First-principles data

Calculations on C12H16CaN12O16Rb2 in C2/m with HSE06 yield a calculated Eg of 6.20 eV.
With HSE06, we obtain for LaAs5 in P2_1/m a calculated Eg of 0.44 eV.
Calculations on Sr4Pd5P5 in Cmcm with r2SCAN yield a calculated Eg of 0.00 eV.
With HSE06, we obtain for K3CeDy3S8 in R-3m (remark: 4f levels left out) a calculated Eg of 2.54 eV.
Calculations on KNa2Ni2O4 in P2_1/c with HSE06 yield a calculated Eg of 2.24 eV.
With HSE06, we obtain for Li4MnBr6F in F-43m a calculated Eg of 0.00 eV.
With HSE06, we obtain for C2H8CdCl3N in P2_1/c a calculated Eg of 5.63 eV.
With HSE06, we obtain for Sb17S27 in P1 a calculated Eg of 0.00 eV.
With HSE06, we obtain for Ba2CrAmO6 in Fm-3m a calculated Eg of 1.99 eV.
Calculations on TlC4O2F2 in P-1 with HSE06 yield a calculated Eg of 4.04 eV.
Calculations on manganese(IV) oxide in R-3m with HSE06 yield a calculated Eg of 3.29 eV. In the lab, MnO2 (β, P42/mnm) shows a band gap of 0.26 eV.
With HSE06, we obtain for KErTe2 in R-3m (remark: 4f levels left out) a calculated Eg of 1.95 eV.
With HSE06, we obtain for Ba2TaWO6 in Fm-3m a calculated Eg of 0.77 eV.
Calculations on C8H12S2 in Cmce with HSE06 yield a calculated Eg of 4.28 eV.
Calculations on barium metaniobate in Pbam with GW (G0W0@r²SCAN) yield a calculated Eg of 4.35 eV. In experiments on BaNb2O6 (C2221), the band gap is 3.77 eV (powder, diffuse reflectance).
With r²SCAN+rVV10, we obtain for AlBr3·6H2O in R-3c a calculated Eg of 4.75 eV.